Crystal & Space group & Case & Functional & Remark & Result & expt. \\
\hline
ScIr2Ga4 & R-3m & - & HSE06 & - & E$_{form}$ -0.75 eV per atom & - \\
PbFCl-type BiOBr & - & - & HSE06+BSE & - & refractive index at 589 nm including excitonic effects 2.669 & BiOBr (layered BiOBr, P4/nmm): refractive index 2.2 (nanostructure, at 1550 nm, in the basal plane, spectral ellipsometry) \\
MgCdY$_6$Zn$_4$ & P4/mmm, No. 123 & - & PBEsol & - & incompressibility 60 GPa & - \\
Cd$_3$SeTe$_2$ & P$\bar{3}$m1, No. 164 & - & PET-OMAD-S (machine-learned potential) & - & atomic volume 25.4 Å³/atom & - \\
W$_3$Cu$_2$Al$_4$ & C2/m, No. 12 & - & HSE06 & doubtful: it includes the strain energy of another functional's geometry & E$_{form}$ 0.08 eV per atom & - \\
KLaTi$_2$O$_6$ & P4/mmm, No. 123 & - & MACE-MPA-0 (machine-learned potential) & - & E$_{form}$ -3.20 eV per atom & - \\
PbSeS & P4/mbm & - & HSE06 & - & calculated minimum direct band gap 1.010 eV & - \\
Ca$_3$Ga$_3$Si$_2$SbO$_{14}$ & P321, No. 150 & - & r2SCAN & - & atomic volume 12.4 Å³/atom & - \\
ReFe$_2$Al & F$\bar{4}$3m, No. 216 & - & PBEsol & - & elastic stiffness c12 202.3 GPa; elastic stiffness c44 142.5 GPa; maximum local spin moment 1.810 Bohr magnetons; ν$_H$ 0.337 & - \\
SnBr$_2$ & Pnma, No. 62 & ε_[001] = -3%, uniaxial & MS1 & doubtful & harmonic mean of the directional hole effective masses 0.820 m_0 & - \\
In8Al2P8BiSb & Pm & -2% biaxial strain in the (010) plane & HSE06 & - & calculated minimum direct band gap 0.611 eV & - \\
orthorhombic tridymite (SiO2) & C2221 & +1.8% shear strain between [001] and [100] & HSE06 & - & mean distance to the closest neighbouring atom 1.605 Å; shortest O nearest-neighbour distance 1.601 Å; distance from oxygen to the furthest atom in its first coordination sphere 1.610 Å & - \\
Mg2Ni2Ga3 & C2/m & - & r2SCAN & - & atomic volume 15.2 Å³/atom & - \\
CaPdAl$_6$ & P4/mmm, No. 123 & - & WC & - & atomic volume 19.2 Å³/atom & - \\
W4ReMo3Sn4 & Amm2 & -0.75% biaxial strain in the (100) plane & HSE06 & - & calculated band-gap energy 0.00 eV & - \\
Ga$_2$TeSe & P6$_3$mc, No. 186 & (0001)-plane biaxial strain: -0.8% & r²SCAN+D3(BJ) & - & calculated minimum direct band gap 1.044 eV & GaTe0.5Se0.5 (alloy, monoclinic, C2/m): band gap 1.8 eV (nanostructure, photoluminescence) \\
CS2 & Pbcn & at 1.5 GPa & HISS & - & calculated minimum direct band gap 3.992 eV; harmonic mean of the directional hole effective masses 0.913 m_0 & - \\
MgScBi & P4/nmm, No. 129 & - & PBEsol & without LO-TO splitting & highest Γ-point phonon frequency 249 cm-1 & - \\
C5H7Br2N5 & Pnma & on the lattice of C5H7Cl2N5 & LDA & - & calculated band-gap energy 2.35 eV & - \\
OF2 & I41/amd & at 0.5 GPa & rev-vdW-DF2 & - & atomic volume 15.5 Å³/atom & - \\
Ga$_2$CuAgO$_4$ & P$\bar{6}$m2, No. 187 & - & r2SCAN & - & atomic volume 11.5 Å³/atom & - \\
Ca$_2$NbO$_4$ & I4/mmm, No. 139 & - & PBEsol & - & lowest Γ-point phonon frequency excluding acoustic modes (imaginary reported as negative) -64.19 cm-1 & - \\
NbRh$_4$Al$_5$ & P4/mmm, No. 123 & - & HSE06 & - & calculated band-gap energy 0.00 eV & - \\
PbMgSn$_3$Se$_2$Te$_3$ & Amm2, No. 38 & under biaxial strain of +1% in the (001) plane, other dimensions fixed & HSE06 & - & calculated band-gap energy 0.67 eV & - \\
VTi2Si3C6 & P3m1 & at 6 GPa & r2SCAN & - & atomic volume 11.1 Å³/atom & - \\
Zr$_2$W$_3$TiC$_6$ & P4mm, No. 99 & (100)-plane biaxial strain: +2% & LDA & - & density of states N(E) averaged over approximately E$_F$ ± 0.4 eV 0.387 states/eV per atom & - \\
NbZrSe$_2$Te$_2$ & C2/m, No. 12 & - & HSE06+D3(BJ) & - & E$_{form}$ -0.97 eV per atom & - \\
Ta$_4$Mn & I4/m, No. 87 & - & MACE-MPA-0 (machine-learned potential) & - & elastic stiffness c44 70.16 GPa; ν$_H$ 0.368; longitudinal sound speed in the polycrystalline material 4.596 km s⁻¹; polycrystalline transverse sound velocity 2.102 km s⁻¹; Debye temperature from elastic constants 276.2 K & - \\
Ag$_2$CuIn & P4/mmm, No. 123 & - & MGGAC & - & density of states N(E) averaged over approximately E$_F$ ± 0.2 eV 0.277 states/eV per atom & - \\
TiMnFe4 & F-43m & - & SevenNet-0 (machine-learned potential) & - & atomic volume 12.4 Å³/atom & - \\
Zr$_2$Au$_4$Cd$_3$ & P$\bar{3}$m1, No. 164 & - & PBEsol & - & elastic stiffness c33 195.8 GPa; elastic stiffness c44 28.94 GPa; ν$_H$ 0.383; longitudinal sound speed in the polycrystalline material 3.669 km s⁻¹; polycrystalline transverse sound velocity 1.598 km s⁻¹; Debye temperature from elastic constants 201.9 K & - \\
Ag$_3$P$_{11}$ & Cm, No. 8 & pressurized to 4.5 GPa & LDA & - & harmonic mean of the directional hole effective masses 0.318 m_0 & - \\